Q: What does r²SCAN give for the Mo5 Nb4 Ta1(001) surface in No. 123 (terminated by Nb over Mo, Nb, Mo, Nb, Mo and Nb)?
A: The E_vac − EF is 3.8 eV.

Q: What does r2SCAN+rVV10 give for 2H-MoTe2 in P63/mmc?
A: The theoretical spin-orbit-corrected direct band-gap energy is 1.01 eV.
In experiments on it, the smallest direct gap is 1.06 eV (roughly, as the A exciton's energy, at an unstated temperature, by spectroscopic ellipsometry, on exfoliated multilayer flakes).

Q: What does r2SCAN with HSE06 band edges give for hydrogen in an interstitial position (H_i) in orthorhombic SrSnO3 in No. 62?
A: The (+/0) defect level above the top of the valence band is 3.51 eV and the (+/0) defect level below the bottom of the conduction band is 0.02 eV.

Task: estimate the r²SCAN result for a defect pair of oxygen at the carbon position and phosphorus at the silicon position (O_C–P_Si) in 4H-SiC.
Answer: minimum computed energy of the pair at 3.61 Å relative to the pair at its shortest separation (total charge +3) -0.84 eV

Q: What does r2SCAN+rVV10 give for the Au1 In1 Se2(001) surface in No. 121 (terminated by Au over 2 Se, from the bulk band edges)?
A: The valence band maximum below the vacuum level is 6.0 eV.

Task: estimate the r²SCAN result for the neutral rhodium vacancy (V_Rh) in primitive tetragonal YRh4B4 (Rh-rich).
Answer: formation energy E_f 2.4 eV

Q: What does r²SCAN give for the Eu2 H4 Pd1(001) surface in No. 62 (terminated by Eu over 2 H)?
A: The γ_surf is 0.7 J/m².

Q: What does r2SCAN with HSE06 band edges give for the oxygen vacancy (V_O) in Ca2 La1 Nb1 O6 in No. 146 (site 9b, x/a = 0.07, y/b = 0.67, z/c = 0.28) (remark: further charges may be stable)?
A: The (2+/+) defect level above the top of the valence band is 3.50 eV, the (2+/+) defect level below the bottom of the conduction band is 1.82 eV, the (+/0) defect level above the top of the valence band is 4.20 eV and the (+/0) defect level below the bottom of the conduction band is 1.13 eV.

Task: estimate the r²SCAN result for the (101) surface of Ga2GeO5 in Pnnm (ending in O over O and GaGe, from the bulk band edges).
Answer: valence band maximum below the vacuum level 8.1 eV

Task: estimate the r2SCAN with HSE06 band edges result for fluorine at the oxygen position (F_O) in In6 O12 W1 in No. 148 (Wyckoff position 18f (0.02, 0.18, 0.88)) (remark: further charges may be stable).
Answer: (+/0) defect level above the top of the valence band 3.49 eV and (+/0) defect level below the bottom of the conduction band 0.21 eV

Task: estimate the r2SCAN+rVV10 result for the Ag1 Cu1 Si1 Te4 Zn1(110) surface in No. 82 (terminated by half a plane of AgCuTe2 over Te).
Answer: scalar surface stress ½ Tr f (positive if tensile) 0.7 N/m

Task: estimate the r²SCAN result for the Cu1 Si4 Zr2(110) surface in No. 63 (terminated by Zr over Si, Si and Cu).
Answer: E_vac − EF 3.8 eV